[DFT-PBEsol] Mg4H5F3 (Imm2): longitudinal speed of sound in a polycrystal = 7.439 km/s, transverse speed of sound in a polycrystal = 4.250 km/s, elastic Debye temperature = 643.5 K
[DFT-PBEsol] cubic boron nitride, under uniaxial strain of -1% in the [110] direction: longitudinal speed of sound in a polycrystal = 16.14 km/s, transverse speed of sound in a polycrystal = 10.54 km/s, elastic Debye temperature = 1913 K; vs observed: unstrained BN (zinc blende, F-43m): longitudinal speed of sound 16000 m/s (orientational average, inelastic X-ray scattering), transverse speed of sound 11200 m/s (orientational average, inelastic X-ray scattering); unstrained BN (zincblende, F-43m): Debye temperature 1700 K
[DFT-PBEsol] Al2PSb (P-4m2), -2% uniaxial strain along [100]: longitudinal speed of sound in a polycrystal = 5.775 km/s, transverse speed of sound in a polycrystal = 3.184 km/s, elastic Debye temperature = 365.3 K
[DFT-PBEsol] monoclinic Ca2MgC3N6 (C2/m): longitudinal speed of sound in a polycrystal = 6.887 km/s, transverse speed of sound in a polycrystal = 3.089 km/s, elastic Debye temperature = 440.9 K
[PET-OMAD-S (machine-learned potential)] body-centered cubic molybdenum, 2.5 GPa: longitudinal speed of sound in a polycrystal = 6.136 km/s, transverse speed of sound in a polycrystal = 3.008 km/s, elastic Debye temperature = 406.1 K; vs observed: Mo (Im-3m) at ambient pressure: transverse speed of sound 3350 m/s (298 K); Mo (bcc, Im-3m) at ambient pressure: longitudinal speed of sound 6250 m/s, Debye temperature 460 K
[PET-OMAD-S (machine-learned potential)] cubic barium stannate (Pm-3m), 5 GPa: longitudinal speed of sound in a polycrystal = 6.486 km/s, transverse speed of sound in a polycrystal = 3.745 km/s, elastic Debye temperature = 518.4 K; vs observed: BaSnO3 (Pm-3m) at ambient pressure: longitudinal speed of sound 6.373 km/s (polycrystal, 95% dense, ultrasonic pulse-echo); BaSnO3 (cubic, Pm-3m): transverse speed of sound 3333 m/s, or 3.333 km/s (single crystal, 298 K, flux-grown); BaSnO3 (cubic, Pm-3m) at ambient pressure: Debye temperature 522 K (ceramic, from elastic constants)
[EAM (force field)] cubic Mo3Ni (Pm-3m): longitudinal speed of sound in a polycrystal = 4.000 km/s, transverse speed of sound in a polycrystal = 1.815 km/s, elastic Debye temperature = 242.7 K
[DFT-PBEsol] tetragonal SrPbW2O8 (I-4): longitudinal speed of sound in a polycrystal = 3.860 km/s, transverse speed of sound in a polycrystal = 1.953 km/s, elastic Debye temperature = 266.3 K
[EAM (force field)] cubic NiWMoAl (F-43m): longitudinal speed of sound in a polycrystal = 4.529 km/s, transverse speed of sound in a polycrystal = 2.092 km/s, elastic Debye temperature = 281.7 K
[PET-OMAD-S (machine-learned potential)] cubic perovskite potassium magnesium fluoride: longitudinal speed of sound in a polycrystal = 6.511 km/s, transverse speed of sound in a polycrystal = 3.824 km/s, elastic Debye temperature = 540.6 K; vs observed: longitudinal speed of sound 6.669 km/s (cubic perovskite, 293 K, Hill average of single-crystal elastic constants, ultrasonic pulse), transverse speed of sound 3.87 km/s (perovskite structure, polycrystal), Debye temperature 556.5 K (perovskite, single crystal, 293 K, from elastic constants, from Hill average velocities, ultrasonic pulse)
[DFT-PBEsol] rhombohedral YMg2B6 (R-3m): longitudinal speed of sound in a polycrystal = 9.607 km/s, transverse speed of sound in a polycrystal = 6.021 km/s, elastic Debye temperature = 904.5 K
[PET-OMat-S+D3(BJ) (machine-learned potential)] Mg3PbSe4 (P-43m): longitudinal speed of sound in a polycrystal = 3.257 km/s, transverse speed of sound in a polycrystal = 0.769 km/s, elastic Debye temperature = 85.15 K